Simulation summary

| Crystal | Space group | System | Method | Remark | Result | measured |
|---|---|---|---|---|---|---|
| Li2RhGa | F-43m | - | r2SCAN | - | volume 13.1 Å³ per atom | volume 13.72 Å³/atom (diffraction) |
| Bi6MoO12 | R-3 | temperature: 900, bands: hse06, doping: 19 | Boltzmann transport with scattering in proportion to the density of states (r2SCAN's bands fitted to HSE06's, with spin-orbit coupling) | - | Seebeck coefficient with 10¹⁹ electrons per cm³ at 900 K, with scattering in proportion to the density of states -429 μV/K; Seebeck coefficient with 10¹⁹ holes per cm³ at 900 K, with scattering in proportion to the density of states 439 μV/K | - |
| La2NiP2 | P6_3/mmc | (10-12) facet, NSP calculation | PBEsol | - | surface energy 1.14 J/m² | - |
| Na2Sn2Bi | Cmmm | - | r2SCAN+rVV10 | - | shear modulus 11 GPa; Young's modulus 30 GPa | - |
| melilite-type Nd2Be2SiO7 | - | - | r2SCAN | - | electronic permittivity by r2SCAN 3.49 | - |
| CaCu2O4 | I4_1/a | - | r2SCAN+U+rVV10 | - | energy of formation -1.49 eV per atom | - |
| La3As2S | Immm | - | r2SCAN | - | volume 28.4 Å³ per atom | - |
| lisiguangite (BiCuPtS3) | - | - | r2SCAN+rVV10 | - | shear modulus 27 GPa; Young's modulus 73 GPa | - |
| SrCa2Ag | Cmcm | start: r²SCAN | G0W0 from r2SCAN | - | lifetime of electrons at 2 eV by G0W0 2.76 fs; inelastic mean free path of electrons at 2 eV by G0W0 0.7 nm; lifetime of holes at 2 eV by G0W0 1.9 fs; inelastic mean free path of holes at 2 eV by G0W0 0.9 nm; inelastic mean free path of electrons at 5 eV by G0W0 0.2 nm | - |
| BiMoO4 | Cmcm | - | Boltzmann equation in r2SCAN | without scattering by electrons; metallic, and in good metals electrons carry most of the heat; the lattice part leaves out scattering by electrons, so may be too high | ratio of the lattice thermal conductivity in r2SCAN at 300 K in the best direction to that in the worst 3.24; lattice thermal conductivity in r2SCAN at 300 K in the worst direction 2.15 W/(m K); mean lattice thermal conductivity at 300 K by the Boltzmann equation in r2SCAN 4.11 W/(m K) | - |
| La2Pd4Cu3 | Cmce | (131) facet | r2SCAN | - | surface energy 1.25 J/m² | - |
| ordered Ta0.25Nb0.75C | Cmmm | - | r2SCAN, from the optical spectrum | - | plasma energy of the free electrons 7.08 eV | - |
| Ta5GaSn2 | I4/mcm | (210) facet | r2SCAN | - | surface energy 2.10 J/m² | - |
| PrCo12B6 | R-3m | - | r2SCAN+DMFT at 600 K with a fixed double counting | with mostly assumed scattering | paramagnet's electronic thermal conductivity at 600 K by DMFT 21.2 W/(m K) | - |
| 2H-WSe2 | - | - | r2SCAN+D4 | - | computed band gap 1.17 eV | band gap 1.3 eV (2H, time-resolved ARPES) |
| ScZr2N3 | Immm | - | r2SCAN | - | volume 11.8 Å³ per atom | - |